Simulation summary

Ru$_{2}$PtNi (space group Cmmm, No. 65), under biaxial strain of +1.6% in the (100) plane
functional: DFT-LDA
volume: 13 Å³ per atom

TiAl3-type VPt$_{3}$
functional: BEEF-vdW
net magnetic moment: 0.2 μB per atom
expt.: saturation moment per atom = 0.025 μB (4.2 K, high-field magnetization to 150 kOe)

La3As2S (space group P-3m1)
functional: MACE-MPA-0 (machine-learned potential)
bulk modulus: 69 GPa

KCu$_{4}$S$_{3}$ (space group P4/mmm, No. 123)
functional: HSE06 hybrid DFT
remark: doubtful: the average over energy may be far from the value at the Fermi level itself, and can even change the other way
density of states within about 0.2 eV of the Fermi level: 0.335 states/eV per atom